SrB2S4 (P21/c): calculated and measured properties

Volume: expt.: 18.67 Å³/atom (diffraction) | calculated: r2SCAN meta-GGA 19 Å³/atom; HSE06 hybrid DFT 19.03 Å³/atom; r2SCAN+rVV10 18.66 Å³/atom